DFT results

HSE06+D3 predicts that HP1-SiS2 has a volume per atom of 24.0 Å³ per atom. In the lab, SiS2 (I-42d) shows a volume of 21.34 Å³/atom (diffraction).

r²SCAN predicts that ordered In0.4Al0.6P0.8Sb0.2 (Cm) has a theoretical lowest direct bandgap of 1.693 eV.

r²SCAN predicts that MnFeCo3Ni2Pd (C2/c) has a volume per atom of 11.9 Å³ per atom.

GFN1-xTB (tight binding) gives Nb8Ag (I4/mmm) a bulk modulus of 111 GPa.

TM predicts that CdAlF5 (Immm) has a CBM effective mass of 0.54 m₀.

GGA-PBEsol predicts that GeO2 (I4_1/amd) (remark: doubtful: two programs disagree under PBEsol) has a relative total energy (C2/m phase taken as zero) of -62.19 meV atom⁻¹.

GGA-PBEsol predicts that ordered Hf0.5Ti1.5CN (R-3m) has a unit cell dimension a of 3.069 Å, a unit-cell parameter c of 29.98 Å, a density of 7.624 g/cm3 and an average nearest-neighbor distance of 2.145 Å.

HSE predicts that AlIn5As6 (P31m) has a theoretical VBM–CBM gap of 0.81 eV.

optB88-vdW gives ordered CrS1.5Se0.5 (P3m1) (+1% biaxial strain in the (0001) plane, other dimensions held) (remark: doubtful: the gap is so narrow that the bands may be crossed or inverted) a theoretical lowest direct bandgap of 0.511 eV.

GGA-PBEsol gives InSbF6 (C2/m) (remark: doubtful) a hole effective mass m_h* harmonically averaged over directions of 1.203 m₀.

SCAN+rVV10 gives ordered YAgZr0.5Ti0.5S4 (C2/m) a volume per atom of 22.5 Å³ per atom.

HSE predicts that Y2RePt3Si4 (P-4m2) has a volume per atom of 17.0 Å³ per atom.